formula	symmetry	case	theory	remark	result	experimental value
Cs4SnPb3I12	I4/m	-	HSE06+D3(BJ)	doubtful: it includes the strain energy of another functional's geometry	energy of mixing from CsSnI3 and CsPbI3 in the P4/mbm structure -0.241 meV/atom	-
CoCu5	P2/m	-	DFT (PBEsol)	-	energy of formation 0.1 eV per atom	-
Pd2Pt4Ge3	Amm2	-	PET-OMat-S (machine-learned potential)	without LO-TO splitting	top optical phonon 239 cm⁻¹	-
orthorhombic HfWO4	Pmn2_1, no. 31	-	DFT (r2SCAN)	-	energy of formation -2.7 eV per atom	-
zinc blende cadmium selenide (110)	F-43m, no. 216	film thickness 8.8 Å	HSE06@PBE	-	ionization potential 6.3 eV	CdSe (phase not stated): ionisation energy 6.62 eV (single crystal, (110) face, 1x1 surface)
orthorhombic FeCoTe2 (100)	Imm2, no. 44	film thickness 9.8 Å	DFT (PBEsol)	-	mean distance to the nearest neighbour 2.454 Å; distance between the film's outermost nuclei 8.129 Å; shortest distance between two atoms 2.338 Å	-
monoclinic ordered BiSbS1.5TeSe0.5	Cm, no. 8	nanosheet, 2 layers thick	PBE+D3(BJ)	doubtful	ionization potential 4.7 eV	-
orthorhombic ordered Cd0.75Hg0.25S0.5Se0.5	Pmm2, no. 25	Se-site I (next to 2 Cd and 2 Hg), 1/8 substitution	DFT-LDA	doubtful: it includes the strain energy of another functional's geometry	substitution energy 0.3 eV	-
hexagonal GaVC2	P6_3mc, no. 186	-	optB88-vdW	-	calculated band gap 0.4 eV	-
rutile SnO2	P42/mnm	(100) surface, 11.9 Å film	LDA (VWN)	-	calculated band gap 1.4 eV	bulk SnO2 (rutile, P42/mnm): band gap 3.8 eV (powder, UV-vis-NIR diffuse reflectance)
rhombohedral LaYAl2O6	R32, no. 155	-	DFT (PBE)	-	mean electron mass 1.45 electron masses	-
Zn2SSe	P3m1	(11-20) surface, 5.9 Å film	PBEsol+D3(BJ)	-	electron affinity 3.7 eV	-
NiAl	R-3m	-	DFT (PBEsol)	-	energy of formation -0.4 eV per atom	NiAl (β, Pm-3m): formation enthalpy -118.5 kJ/mol
trigonal HfTiTaN3 (11-20)	P3m1, no. 156	film thickness 7.7 Å	DFT (PBE)	-	density of states within about 0.2 eV of the Fermi level 0.496 states/eV per atom	-
tetragonal zirconium germanate (ZrGeO4)	I-4m2, no. 119	(100) surface, film thickness 7.6 Å	DFT (r2SCAN)	-	electron affinity 3.6 eV	-
HfTiN	Cmmm	-	DFT (PBEsol)	without LO-TO splitting	top optical phonon 617 cm⁻¹	-
orthorhombic ordered In0.5Ga0.5N	Pmn2_1, no. 31	-	HSE06@PBE	-	calculated band gap 1.3 eV	In0.5Ga0.5N (alloy, wurtzite, P63mc): band gap 1.75 eV (film, 295 K, optical absorption)
shandite-type Co3Sn2S2	-	Sn-site Sb (8-fold site), with 25% antimony	DFT (r2SCAN)	-	net spin moment of the cell 5 μB; largest spin moment on one atom 1.159 μB	-
InGa2N3	Cmc21	(100) surface, 9.9 Å film	PW91	-	electron affinity 4.9 eV	-
B2 LiMg	-	-	DFT (r2SCAN)	-	density of states within about 0.4 eV of the Fermi level 0.391 states/eV per atom	-
rock salt sodium bromide (110)	Fm-3m, no. 225	film thickness 12.5 Å	HSE06@PBE	-	electron affinity 2.0 eV	NaBr (Fm-3m): electron affinity 0.4 eV (experimental parameter quoted from the review by Poole et al.)
wurtzite GaSb	P63mc	(11-20) surface, 8.6 Å film	PBEsol+D3	-	ionization potential 4.7 eV	GaSb (F-43m): ionisation energy 4.8 eV (photoemission threshold)
Mg2Sn2As3	R3m	(11-20) surface, 4.1 Å film	SevenNet-l3i5 (machine-learned potential)	-	surface energy 0.3 J/m²	-
trigonal ordered Cd0.5Hg0.5Se0.5Te0.5	P3m1, no. 156	-	SevenNet-l3i5 (machine-learned potential)	-	volume 34 Å³ per atom	-